| formula | space group | case | method | remark | result | lab value |
|---|---|---|---|---|---|---|
| Y₂AlSnGe₂ | - | film with its surfaces parallel to the (100) planes, about 10 Å thick (on the ordered crystal's own axes), with La for the outermost Y | PBEsol | doubtful | density of states within about 0.2 eV of the Fermi energy 0.513 states/eV per atom | - |
| γ-copper(I) iodide | F4̄3m | - | PBE | - | V/N 28.5 Å3/atom | volume 29.08 Å³/atom (diffraction) |
| In6P2As3Sb | Cm | - | SCAN | doubtful: it includes the strain energy of another functional's geometry | ΔEf -0.29 eV per atom | - |
| sodium yttrium sulfide (NaYS₂) | R3̄m | (112̄0) surface plane, 6.0 Å film | r2SCAN | - | electron affinity (EA) 2.67 eV | - |
| lanthanum bismuthide (LaBi) | - | film with its surfaces parallel to the (001) planes, about 10 Å thick, with Y for the outermost La | PBE | - | work function φ 3.94 eV | - |
| InAl2P3 | P3m1 | neutral In-on-P antisite (next to 3 Al and 1 In), 24-atom cell, from the pure elements | PBE | doubtful | defect formation enthalpy ΔHf 3.23 eV | - |
| NaLaOSe(112̄0) slab | R3m | 4.0 Å film | r2SCAN | doubtful: it includes the strain energy of another functional's geometry | E_surf 0.41 J/m^2 | - |
| MnCoGe2 | C2/m | - | MACE-MPA-0 (machine-learned potential) | - | wavenumber of the lowest-lying optical phonon at the Brillouin zone centre (negative if imaginary) 76.52 1/cm | - |
| Ge₂Al₂S₅ | P3̄m1 | ultrathin sheet, 1 layer | rev-vdW-DF2 | - | energy of cleavage 0.29 J/m^2 | - |
| TaMoCo3Ni3 | Amm2 | - | PBEsol | - | density of states within about 0.4 eV of the Fermi energy 0.788 states/eV per atom | - |
| L12 AuAg₃(111) slab | - | 7.0 Å film | PBEsol | doubtful | density of states within about 0.2 eV of the Fermi energy 0.491 states/eV per atom | - |
| MgHgZnTe₃(112̄0) slab | P3m1 | 4.5 Å film | PBE | - | E_surf 0.24 J/m^2 | - |
| alpha-tin monosulfide | Pnma | - | HSEsol | - | calculated largest gap near EF 1.205 eV; calculated energy of the lowest unoccupied state relative to the highest occupied state 1.205 eV | band gap 1.09 eV (orthorhombic (GeS-type, Pnma), single crystal, 300 K, optical absorption) |
| HfZrS₂Te₂ | Pm | - | r²SCAN+D3(BJ) | - | density of states within about 0.4 eV of the Fermi energy 0.129 states/eV per atom | - |
| In₂Al₂N₃As | Pm | - | PBE | doubtful: it includes the strain energy of another functional's geometry | ΔEf -0.37 eV per atom | - |
| Nb₄AsP₃ | C2 | - | r2SCAN | - | ΔEf -1.02 eV per atom | - |
| indium nitride (InN) | - | (112̄0) surface plane, 7.2 Å film | PBE | - | E_surf 1.24 J/m^2 | - |
| Ni₂CuAl(110) slab | Pmm2 | 8.3 Å film | PBEsol | - | work function φ 4.85 eV | - |
| Si₂CGe(112̄0) slab | R3m | 5.0 Å film | PBEsol | doubtful | density of states within about 0.2 eV of the Fermi energy 0.312 states/eV per atom | - |
| Ga₄Te₂SeS | P3m1 | Ge on the Ga site (site 1 of 4), 1 in 16 | LDA | doubtful: it includes the strain energy of another functional's geometry | substitution energy E_sub 1.43 eV | - |
| Sn2GeHfO8 | Pmmm | - | PBE | - | V/N 12.0 Å3/atom | - |
| GaAlN₂(112̄0) slab | P3m1 | 6.3 Å film | PBE | - | calculated direct band gap 2.309 eV | - |
| W₂Re | Fmmm | - | PBE | - | density of states within about 0.2 eV of the Fermi energy 0.750 states/eV per atom; mean magnitude of the group velocity on the Fermi surface 6.771 10⁵ m/s | - |
| rock salt lanthanum antimonide | - | Hf on the La site, 1 in 16 | PBEsol | - | lattice constant a 6.404 Å; mean dopant–neighbour distance over the 6 closest atoms 3.017 Å; atomic volume change ΔΩ/Ω0 -2.164 % | - |
| BiSb₃Te₆ | Cm | ultrathin sheet, 2 layers | PBE+D3 | - | electron band mass 0.09 m_0 | - |
| Mg3La | Fm-3m | - | PBE+D3 | doubtful: it includes the strain energy of another functional's geometry | ΔEf -0.14 eV per atom | formation enthalpy -53.6 kJ/mol |
| Pb₂SnS₃(010) slab | P2₁/m | 4.2 Å film | HSE06@PBE | - | calculated direct band gap 2.338 eV | - |
| alpha-quartz SiO2 | P3221 | (0001) surface, 5.5 Å film | PBE | - | ionization potential 8.25 eV | SiO2 (amorphous): ionisation energy 9.4 eV |
| germanium monohydride (GeH) | - | neutral Ge vacancy defect in a sheet, 36-atom cell | rev-vdW-DF2 | - | electron affinity (EA) 4.27 eV | - |
| ZrVC₂(101̄0) slab | R3̄m | 5.4 Å film | PBEsol | - | E_surf 3.32 J/m^2 | - |
| HfTaS₃Se | P3m1 | neutral interstitial H, 24-atom cell, from the pure elements | r2SCAN | doubtful: it includes the strain energy of another functional's geometry | defect formation enthalpy ΔHf 0.37 eV | - |
| CdHg₂Te₃(112̄0) slab | P3m1 | 9.2 Å film | PBEsol | - | E_surf 0.20 J/m^2 | - |